DFT (r2SCAN) predicts that Pb2PdNa6 in #166 has an enthalpy of formation of -0.20 eV per atom.
When Cu2ZnSnSe4 (I-42m) is measured, the volume is 22.93 Å³/atom (diffraction). DFT-PBEsol predicts that Cu2ZnSnSe4 in I-42m has a mean atomic volume of 22.6 A^3/atom.
derived from HSE06 and from a hydrogen-like model (on r2SCAN's band mass) predicts that indium-site zinc in ordered In0.75Al0.25P in #215 has a ΔE between dopant acceptor level EA and nearest band edge of 0.08 eV.
r2SCANh gives Cu2PbTe3 in #44 a mean atomic volume of 29.6 A^3/atom.